Relaxed structures from a DFT study of interstitial Ar in ZnS (F-43m)

They can include metastable forms and reference structures, such as a clean host or a free molecule. Learned potentials proposed many of the starting structures, and made any amorphous part.

A periodic cell (ArS27Zn27), relaxed in r2SCAN with forces of up to 0.16 eV/Å left:
55
Lattice="-8.0852 0 8.0852 0 8.0852 8.0852 -8.0852 8.0852 0" pbc="T T T"
Zn -8.08 8.095 0.03
Zn -2.689 2.653 0.056
Zn -5.44 5.395 0.056
Zn -5.4 2.665 2.749
S -6.514 6.749 3.961
S -9.417 9.639 3.951
S -4.041 4.022 4.052
Ar -9.308 6.838 4.514
Zn -7.606 8.573 4.934
Zn -2.688 2.737 5.42
Zn -5.336 5.388 5.42
Zn -0.001 5.395 5.395
Zn -2.686 8.085 5.397
Zn -5.418 10.747 5.416
S -6.738 4.047 6.711
S -12.107 9.413 6.714
S -4.009 6.722 6.768
S -6.75 9.39 6.813
S -9.425 12.135 6.764
S -9.743 6.418 7.182
Zn -5.36 2.716 8.019
Zn -8.068 5.331 8.137
Zn -5.384 8.009 8.116
Zn -10.831 8.102 8.142
Zn -8.14 10.771 8.108
Zn -10.754 13.484 8.125
S -14.78 9.458 9.404
S -12.125 12.113 9.425
S -9.444 3.976 9.473
S -12.178 6.711 9.472
S -6.745 6.695 9.46
S -9.447 9.409 9.46
S -4.094 9.4 9.452
S -6.744 12.048 9.452
S -9.412 14.818 9.463
Zn -8.013 2.778 10.708
Zn -13.38 8.153 10.709
Zn -10.781 5.382 10.759
Zn -8.093 8.067 10.791
Zn -2.762 8.111 10.77
Zn -10.786 10.773 10.775
Zn -8.036 13.395 10.763
Zn -13.479 13.457 10.781
S -9.444 6.715 12.135
S -12.119 9.441 12.156
S -6.753 9.394 12.161
S -9.478 12.032 12.16
S -14.808 12.111 12.157
S -12.218 14.756 12.172
Zn -8.103 10.754 13.494
Zn -13.501 16.145 13.505
Zn -10.974 13.298 13.673
S -9.435 9.406 14.858
S -14.848 14.808 14.859
S -12.277 11.968 14.958

A periodic cell (ArS27Zn27), relaxed in r2SCAN with forces of up to 0.16 eV/Å left:
55
Lattice="-8.0852 0 8.0852 0 8.0852 8.0852 -8.0852 8.0852 0" pbc="T T T"
Zn -5.441 5.429 0.077
Zn -0.053 2.704 2.688
Zn -2.694 5.382 2.694
Zn -8.125 5.458 2.696
Zn -5.48 8.106 2.693
S -4.038 4.016 4.037
S -9.44 9.408 4.044
S -6.76 6.737 4.061
Zn -5.391 5.378 5.347
Zn -8.053 2.727 5.399
Zn -2.742 8.026 5.4
Zn -10.783 10.763 5.391
Zn -8.094 13.46 5.391
Zn -10.901 5.498 5.457
Zn -8.111 8.093 5.452
Zn -5.514 10.876 5.465
S -6.696 4.004 6.718
S -9.46 6.676 6.709
S -4.028 6.673 6.722
S -12.13 9.387 6.72
S -6.707 9.439 6.716
S -9.418 12.1 6.725
Zn -8.106 5.358 8.012
Zn -5.357 8.107 8.01
Zn -10.832 8.027 8.059
Zn -13.497 10.698 8.058
Zn -8.065 10.806 8.081
Zn -10.728 13.468 8.061
S -9.017 8.979 8.917
S -6.58 6.567 9.276
S -9.447 4.042 9.4
S -14.883 9.43 9.415
S -4.051 9.437 9.398
S -12.113 12.074 9.36
S -9.457 14.845 9.412
S -12.153 6.75 9.486
S -6.778 12.133 9.482
Zn -7.863 7.866 10.616
Zn -13.452 13.437 10.736
Zn -2.72 8.113 10.76
Zn -5.386 10.778 10.772
Zn -11.288 11.25 11.253
Ar -9.575 9.573 11.558
S -9.397 6.666 12.102
S -6.677 9.374 12.097
S -14.848 12.142 12.086
S -12.174 14.828 12.085
S -12.36 9.441 12.242
S -9.477 12.347 12.244
Zn -13.493 16.153 13.48
S -9.471 9.444 14.789
S -14.85 14.811 14.833
S -12.195 12.169 14.864
Zn -8.129 8.105 16.125
Zn -10.803 10.807 16.142

A periodic cell (ArS27Zn27, charge +2), relaxed in r2SCAN:
55
Lattice="-8.0852 0 8.0852 0 8.0852 8.0852 -8.0852 8.0852 0" pbc="T T T"
Zn -0.019 0.006 0.016
S -6.799 6.746 3.963
S -9.485 9.466 3.955
Ar -4.988 3.466 4.106
S -2.839 5.151 4.206
Zn -8.166 8.112 5.303
Zn -5.451 10.731 5.344
Zn -10.47 10.875 5.449
Zn -2.795 8.146 5.48
Zn -7.93 13.396 5.555
Zn -5.735 5.759 5.676
S -12.138 9.57 6.538
S -9.505 6.736 6.625
S -6.808 4.006 6.659
S -6.792 9.376 6.707
S -4.082 6.744 6.824
S -9.349 12.167 6.914
Zn -8.167 5.374 7.931
Zn -10.859 8.169 7.858
Zn -5.404 2.709 8.019
Zn -2.798 10.731 7.97
Zn -5.443 13.427 8.005
Zn -5.477 8.049 8.094
Zn -8.12 10.676 8.107
Zn -10.821 13.474 8.172
S -9.416 3.934 9.227
S -12.232 6.851 9.219
S -6.837 6.634 9.368
S -9.549 9.349 9.382
S -4.101 9.394 9.408
S -14.825 9.453 9.386
S -12.188 12.096 9.416
S -6.792 12.099 9.401
S -9.46 14.841 9.439
Zn -10.883 5.346 10.084
Zn -6.01 10.18 10.298
Zn -8.316 7.859 10.615
Zn -8.096 2.706 10.725
Zn -13.508 8.109 10.741
Zn -10.857 10.741 10.745
Zn -5.455 5.356 10.755
Zn -2.759 8.052 10.776
Zn -8.168 13.439 10.753
S -7.043 9.163 12.064
S -12.162 9.377 12.116
S -14.874 12.101 12.114
S -9.503 12.088 12.066
S -12.196 14.793 12.078
S -9.46 6.625 12.391
Zn -5.408 8.09 13.404
Zn -8.206 10.747 13.405
Zn -10.849 13.448 13.405
S -9.457 9.403 14.829
S -12.197 12.092 14.756
S -14.797 14.88 14.842

A periodic cell (ArS27Zn27, charge +2), relaxed in r2SCAN with forces of up to 0.15 eV/Å left:
55
Lattice="-8.0852 0 8.0852 0 8.0852 8.0852 -8.0852 8.0852 0" pbc="T T T"
Zn -2.835 2.93 0.349
Zn -5.611 7.984 2.468
Zn -2.79 5.438 2.654
Zn -0.065 2.875 2.841
S -6.839 6.699 3.939
S -4.087 4.02 3.981
S -9.439 9.44 3.989
Zn -3.307 7.651 4.774
Zn -7.733 2.936 5.236
Zn -2.739 2.676 5.326
Zn -0.085 5.339 5.344
Zn -5.421 5.426 5.279
Zn -8.128 8.081 5.336
Zn -5.441 10.743 5.37
S -6.669 4.193 6.749
S -9.46 6.743 6.699
S -4.088 6.716 6.68
S -12.164 9.441 6.711
S -6.773 9.398 6.688
S -9.477 12.08 6.682
S -8.181 1.536 7.989
Zn -5.235 2.868 8.001
Zn -2.734 5.334 7.99
Zn -10.823 8.083 8.032
Zn -5.437 8.091 8.027
Zn -8.134 10.735 8.029
Zn -5.387 13.305 8.039
Zn -8.129 15.509 8.036
Zn -8.093 5.507 8.072
S -12.221 6.707 9.325
S -6.725 6.769 9.437
S -9.476 9.399 9.391
S -4.031 9.363 9.404
S -14.814 9.785 9.431
S -6.761 12.015 9.401
S -9.411 4.194 9.496
S -12.093 12.188 9.458
S -9.527 14.629 9.492
Zn -8.138 8.092 10.728
Zn -10.794 10.743 10.723
Zn -5.376 5.45 10.782
Zn -5.408 10.697 10.754
Zn -8.127 13.301 10.774
Zn -10.769 16.152 10.779
S -12.39 9.417 11.856
S -9.482 6.725 12.083
S -6.76 9.365 12.131
S -9.452 12.008 12.176
S -14.784 12.194 12.158
S -12.098 14.815 12.15
Zn -10.776 13.451 13.477
Zn -13.469 16.153 13.476
Ar -10.127 9.414 14.154
S -14.753 14.631 14.723
S -12.075 12.009 14.8

A periodic cell (ArS27Zn27, charge +2), relaxed in HSE06:
55
Lattice="-8.0852 0 8.0852 0 8.0852 8.0852 -8.0852 8.0852 0" pbc="T T T"
Zn -5.316 5.167 0.341
Zn -2.461 0.062 2.468
Zn -5.399 8.074 2.712
Zn -8.014 5.194 2.829
S -3.998 3.993 4.003
S -6.717 6.675 4.006
S -9.34 9.408 3.965
Zn -4.787 0.41 4.788
Zn -8.019 2.728 5.348
Zn -0.345 5.151 5.288
Zn -5.341 5.367 5.346
Zn -8.041 8.044 5.349
Zn -10.749 10.695 5.313
Zn -10.743 5.39 5.384
Zn -2.712 8.072 5.399
Zn -5.405 10.775 5.406
S -6.697 4.037 6.701
S -9.395 6.714 6.698
S -4.002 6.677 6.724
S -12.093 9.384 6.707
S -6.707 9.369 6.711
S -9.487 11.924 6.77
S -7.896 14.591 7.91
Zn -8.024 0.641 8.021
Zn -5.341 2.728 8.018
Zn -2.817 5.2 8.017
Zn -10.74 8.022 8.041
Zn -5.347 8.046 8.046
Zn -10.809 2.829 8.054
Zn -8.048 5.389 8.05
Zn -8.08 10.611 8.084
S -3.959 9.407 9.347
S -9.415 4.087 9.419
S -6.695 6.715 9.398
S -12.145 6.755 9.429
S -9.449 9.336 9.45
S -9.364 14.471 9.375
S -14.723 9.584 9.514
S -6.769 11.92 9.499
S -12.141 12.044 9.472
Zn -5.379 5.389 10.739
Zn -8.04 8.026 10.739
Zn -8.051 2.82 10.801
Zn -10.771 5.419 10.766
Zn -10.787 10.689 10.787
Zn -5.307 10.696 10.754
S -11.856 14.803 11.859
S -9.428 6.756 12.14
S -6.707 9.387 12.098
S -9.474 12.041 12.149
S -12.155 9.409 12.159
S -14.816 12.2 12.19
Ar -14.085 14.705 14.065
S -9.522 9.586 14.73
S -12.199 12.208 14.821

A periodic cell (ArS27Zn27, charge +1, net moment 1 μB), relaxed in HSE06 with forces of up to 0.13 eV/Å left:
55
Lattice="-8.0852 0 8.0852 0 8.0852 8.0852 -8.0852 8.0852 0" pbc="T T T"
Zn -5.473 5.241 0.232
Zn -2.478 0.15 2.48
Zn -5.401 8.072 2.711
S -4.024 4.002 4.028
S -6.739 6.697 4.032
S -9.36 9.468 4.004
Zn -4.696 0.507 4.701
Zn -8.031 2.682 5.393
Zn -10.725 5.383 5.362
Zn -5.369 5.378 5.369
Zn -8.06 8.077 5.365
Zn -2.71 8.071 5.401
Zn -10.767 10.745 5.362
Zn -5.407 10.791 5.405
Zn -8.324 13.321 5.477
S -6.715 4.035 6.72
S -9.399 6.718 6.708
S -4.03 6.697 6.742
S -12.098 9.379 6.717
S -6.731 9.403 6.735
S -9.541 11.938 6.828
S -7.496 14.324 7.502
Zn -5.391 2.68 8.035
Zn -10.793 2.803 8.024
Zn -8.141 0.224 8.137
Zn -8.065 5.384 8.069
Zn -10.776 7.995 8.068
Zn -5.363 8.077 8.062
Zn -8.122 10.636 8.127
Zn -10.843 13.402 8.098
S -9.421 4.058 9.423
S -12.166 6.704 9.44
S -6.703 6.719 9.405
S -4 9.469 9.362
S -12.139 12.034 9.444
S -9.406 14.71 9.409
S -9.469 9.304 9.475
S -14.796 9.475 9.466
S -6.822 11.943 9.541
Zn -5.36 5.378 10.726
Zn -8.025 2.799 10.791
Zn -10.773 5.392 10.776
Zn -8.063 7.998 10.781
Zn -10.789 10.701 10.793
Zn -5.358 10.749 10.765
Zn -8.096 13.401 10.843
S -11.802 14.812 11.805
S -6.71 9.385 12.1
S -9.44 12.035 12.144
S -9.436 6.704 12.17
S -12.159 9.407 12.162
S -14.821 12.206 12.19
Ar -13.799 14.719 13.765
S -9.468 9.48 14.797
S -12.19 12.21 14.818

A periodic cell (ArS27Zn27), relaxed in HSE06:
55
Lattice="-8.0852 0 8.0852 0 8.0852 8.0852 -8.0852 8.0852 0" pbc="T T T"
Zn 0 0.001 0.001
Zn -2.683 2.682 0.025
Zn -5.404 5.402 0.029
Zn -2.679 0.029 2.683
Zn -5.391 2.696 2.695
Zn -0.023 2.682 2.685
Zn -8.057 5.404 2.683
Zn -5.402 8.062 2.685
S -4.042 4.037 4.044
S -6.734 6.731 4.045
S -9.433 9.43 4.044
Zn -5.407 0.031 5.408
Zn -8.064 2.685 5.403
Zn -2.695 2.696 5.393
Zn -5.39 5.392 5.393
Zn -0.029 5.404 5.409
Zn -8.087 8.084 5.355
Zn -2.685 8.064 5.402
Zn -10.678 5.503 5.49
Zn -5.502 10.676 5.503
S -6.735 4.036 6.738
S -4.04 6.731 6.738
S -12.129 9.43 6.74
S -9.433 12.122 6.74
S -9.375 6.784 6.798
S -6.793 9.365 6.798
Zn -5.402 2.684 8.064
Zn -8.085 5.349 8.088
Zn -2.681 5.403 8.06
Zn -10.816 8.084 8.086
Zn -5.351 8.084 8.089
Zn -8.085 10.812 8.087
S -12.122 12.123 9.303
S -9.435 4.034 9.438
S -12.128 6.731 9.437
S -6.793 6.785 9.379
S -14.823 9.425 9.434
S -9.376 9.367 9.38
S -4.039 9.43 9.438
S -6.737 12.123 9.436
S -9.43 14.819 9.433
Zn -5.495 5.506 10.694
Zn -10.673 10.685 10.661
Zn -10.779 5.393 10.781
Zn -8.085 8.085 10.819
S -9.434 6.732 12.132
S -12.128 9.303 12.128
S -6.737 9.431 12.132
S -14.955 12.121 12.14
Ar -12.128 12.129 12.13
S -9.303 12.123 12.123
S -12.126 14.958 12.133
S -9.432 9.425 14.825
S -14.824 14.819 14.829
S -12.132 12.121 14.957

A periodic cell (ArS27Zn27, charge +2), relaxed in DD-RSH-CAM with forces of up to 0.21 eV/Å left:
55
Lattice="-8.0852 0 8.0852 0 8.0852 8.0852 -8.0852 8.0852 0" pbc="T T T"
Zn -5.339 5.183 0.331
Zn -2.445 0.057 2.452
Zn -5.398 8.073 2.712
Zn -8.014 5.194 2.828
S -3.995 3.988 4.001
S -6.717 6.677 4.006
S -9.344 9.41 3.963
Zn -4.783 0.391 4.783
Zn -8.023 2.728 5.345
Zn -0.335 5.167 5.311
Zn -5.339 5.366 5.344
Zn -8.043 8.045 5.348
Zn -10.75 10.691 5.324
Zn -10.748 5.39 5.386
Zn -2.712 8.071 5.398
Zn -5.404 10.776 5.406
S -6.696 4.037 6.7
S -9.393 6.714 6.696
S -4.002 6.679 6.724
S -12.106 9.374 6.711
S -6.703 9.367 6.708
S -9.485 11.92 6.778
S -7.888 14.576 7.901
Zn -8.02 0.637 8.017
Zn -5.337 2.729 8.021
Zn -10.818 2.836 8.049
Zn -2.816 5.2 8.016
Zn -10.739 8.021 8.04
Zn -5.345 8.047 8.047
Zn -8.049 5.386 8.051
Zn -8.079 10.602 8.083
S -9.419 4.085 9.422
S -6.694 6.714 9.396
S -12.148 6.759 9.421
S -3.957 9.409 9.35
S -9.345 14.472 9.356
S -9.452 9.334 9.451
S -14.72 9.587 9.52
S -6.777 11.916 9.497
S -12.14 12.047 9.48
Zn -5.382 5.389 10.744
Zn -8.038 8.025 10.738
Zn -8.045 2.826 10.809
Zn -10.771 5.427 10.767
Zn -10.788 10.685 10.789
Zn -5.317 10.692 10.756
S -11.84 14.793 11.842
S -9.421 6.76 12.142
S -6.711 9.377 12.11
S -9.482 12.044 12.148
S -12.157 9.408 12.161
S -14.815 12.214 12.205
Ar -14.082 14.709 14.062
S -9.529 9.59 14.726
S -12.215 12.223 14.82

A periodic cell (ArS27Zn27, charge +1, net moment 1 μB), relaxed in DD-RSH-CAM with forces of up to 0.13 eV/Å left:
55
Lattice="-8.0852 0 8.0852 0 8.0852 8.0852 -8.0852 8.0852 0" pbc="T T T"
Zn -2.466 0.151 2.467
Zn -5.399 8.071 2.711
S -4.024 3.997 4.027
S -6.739 6.698 4.032
S -9.364 9.473 4.008
Zn -4.69 0.489 4.695
Zn -8.03 2.681 5.391
Zn -10.729 5.384 5.361
Zn -5.367 5.377 5.367
Zn -8.061 8.077 5.364
Zn -2.711 8.07 5.399
Zn -10.769 10.744 5.374
Zn -5.406 10.792 5.404
Zn -8.321 13.321 5.478
S -6.714 4.037 6.719
S -9.398 6.718 6.706
S -4.03 6.698 6.741
S -12.109 9.367 6.717
S -6.729 9.403 6.732
S -9.54 11.94 6.838
S -7.495 14.327 7.5
Zn -5.388 2.679 8.034
Zn -10.799 2.808 8.021
Zn -8.14 0.235 8.136
Zn -8.065 5.384 8.07
Zn -10.776 7.993 8.066
Zn -5.362 8.077 8.063
Zn -8.122 10.628 8.127
Zn -10.845 13.403 8.102
Zn -5.474 13.326 8.315
S -9.422 4.057 9.424
S -12.167 6.705 9.437
S -6.701 6.719 9.405
S -4.004 9.474 9.365
S -12.142 12.033 9.448
S -9.392 14.71 9.395
S -9.471 9.3 9.477
S -14.791 9.482 9.472
S -6.832 11.944 9.54
Zn -5.359 5.38 10.731
Zn -8.022 2.803 10.797
Zn -10.774 5.394 10.777
Zn -8.061 7.996 10.782
Zn -10.789 10.7 10.793
Zn -5.369 10.747 10.767
Zn -8.099 13.402 10.845
S -11.787 14.803 11.79
S -6.711 9.374 12.111
S -9.444 12.034 12.147
S -9.432 6.705 12.17
S -12.159 9.409 12.162
S -14.818 12.216 12.196
Ar -13.8 14.718 13.766
S -9.474 9.487 14.791
S -12.196 12.22 14.814

A periodic cell (ArS27Zn27), relaxed in DD-RSH-CAM:
55
Lattice="-8.0852 0 8.0852 0 8.0852 8.0852 -8.0852 8.0852 0" pbc="T T T"
Zn 0 0.004 0.002
Zn -2.682 2.68 0.029
Zn -5.407 5.404 0.031
Zn -2.679 0.031 2.681
Zn -5.387 2.698 2.7
Zn -0.027 2.68 2.685
Zn -8.054 5.405 2.679
Zn -2.696 5.389 2.697
Zn -5.403 8.059 2.683
S -4.043 4.041 4.046
S -6.735 6.73 4.048
S -9.434 9.429 4.052
Zn -5.407 0.032 5.411
Zn -8.06 2.681 5.403
Zn -2.698 2.698 5.388
Zn -5.39 5.39 5.392
Zn -0.031 5.404 5.411
Zn -8.084 8.083 5.358
Zn -2.682 8.061 5.403
Zn -10.691 5.489 5.481
Zn -5.489 10.69 5.49
S -6.735 4.04 6.736
S -4.044 6.73 6.736
S -12.121 9.432 6.738
S -9.436 12.116 6.738
S -9.382 6.779 6.791
S -6.785 9.374 6.792
Zn -5.404 2.68 8.06
Zn -8.084 5.35 8.088
Zn -2.678 5.405 8.058
Zn -10.817 8.083 8.087
Zn -5.353 8.081 8.088
Zn -8.085 10.812 8.087
S -12.123 12.123 9.307
S -9.433 4.041 9.438
S -12.124 6.729 9.438
S -6.788 6.78 9.387
S -14.823 9.428 9.436
S -9.383 9.375 9.385
S -4.048 9.43 9.438
S -6.734 12.116 9.437
S -9.429 14.821 9.433
Zn -5.482 5.492 10.7
Zn -10.685 10.696 10.676
Zn -8.086 8.084 10.819
S -9.435 6.729 12.127
S -12.129 9.308 12.129
S -6.734 9.43 12.125
S -14.949 12.122 12.138
Ar -12.129 12.129 12.13
S -9.306 12.125 12.123
S -12.127 14.951 12.133
S -9.432 9.428 14.825
S -14.825 14.821 14.828
S -12.133 12.122 14.952
